Simulation summary

Q: What does r2SCAN meta-GGA give for orthorhombic PbSnV2H2 (Pmm2)?
A: The magnetization M is 0.6 μB/atom.

Task: estimate the r2SCAN meta-GGA result for monoclinic CrCoNa2O4 (C2/c).
Answer: magnetization M 0.0 μB/atom

Q: What does PBE+U give for rhombohedral V2BaSb2O7 (R32)?
A: The magnetization M is 0.0 μB/atom.

Task: estimate the rSCAN result for MoCrB4 (P6/mmm).
Answer: magnetization M 0.0 μB/atom

Task: estimate the DFT (PBE) result for a sheet of VSeTe.
Answer: magnetization M 0.3 μB/atom

Q: What does DFT-LDA give for orthorhombic VTiO4 (Pnc2)?
A: The magnetization M is 0.2 μB/atom.

Q: What does r2SCAN meta-GGA give for CaNi2Pb2O7 (Cmc21)?
A: The magnetization M is 0.0 μB/atom.

Task: estimate the LDA (VWN) result for tetragonal NiPtCoFe3 (P4mm) ((001) biaxial strain, ε = +1%).
Answer: magnetization M 1.8 μB/atom

Q: What does DFT (PBE) give for tetragonal HfRuPb2O6 (I4/m)?
A: The magnetization M is 0.2 μB/atom.

In the lab, CrSBr (Pmmn) shows a saturation moment per atom of 0.9167 μB (orthorhombic layered van der Waals, single crystal, in a saturating field, magnetization).
Task: estimate the rev-vdW-DF2 result for orthorhombic CrSBr (chromium sulfur bromide) (Pmmn).
Answer: magnetization M 1.0 μB/atom

Task: estimate the DFT (PBEsol) result for rhombohedral MnGe3SSe3 (R3m).
Answer: magnetization M 0.6 μB/atom

Q: What does r2SCAN meta-GGA give for orthorhombic Zn7CuO8 (Amm2)?
A: The magnetization M is 0.1 μB/atom.

Q: What does DFT (PBE) give for hexagonal CuAgCo2 (P-6m2)?
A: The magnetization M is 0.9 μB/atom.

Q: What does PW91 give for orthorhombic MnTaH (Amm2)?
A: The magnetization M is 0.4 μB/atom.

Task: estimate the LDA+U result for rhombohedral MnPbI4 (R-3m) ((0001) biaxial strain, ε = +1%).
Answer: magnetization M 0.8 μB/atom

Q: What does r2SCAN meta-GGA give for cubic AgTi3 (Pm-3m)?
A: The magnetization M is 0.0 μB/atom.

Task: estimate the r²SCAN+rVV10 result for trigonal TaTi5C4 (P3m1).
Answer: magnetization M 0.1 μB/atom

Q: What does DFT (PBE) give for monoclinic Ru3CoSi4 (Pm) (uniaxial [100] strain of +0.75%)?
A: The magnetization M is 0.1 μB/atom.

Task: estimate the DFT (PBE) result for cubic MoFe (Pm-3m).
Answer: magnetization M 1.0 μB/atom

Q: What does DFT (PBEsol) give for trigonal HgMnSSe (P3m1) (under 0.5 GPa pressure)?
A: The magnetization M is 1.2 μB/atom.

Task: estimate the DFT (PBEsol) result for monoclinic Co2Rh3Ru (C2/m) ((001) biaxial strain, ε = +1.2%).
Answer: magnetization M 0.5 μB/atom

Q: What does DFT (PBE) give for tetragonal IrMn3O (P-4m2)?
A: The magnetization M is 0.1 μB/atom.

In the lab, unstrained MnSi (P213) shows a saturation moment per atom of 0.2 μB (magnetization measurement).
Q: What does DFT (PBE) give for B20 MnSi (P213) (+3% biaxial strain in the (111) plane, other dimensions held)?
A: The magnetization M is 0.5 μB/atom.

Task: estimate the HSEsol result for rhombohedral Cu2F3 (R-3c) (same cell size and shape as Ag2F3).
Answer: magnetization M 0.2 μB/atom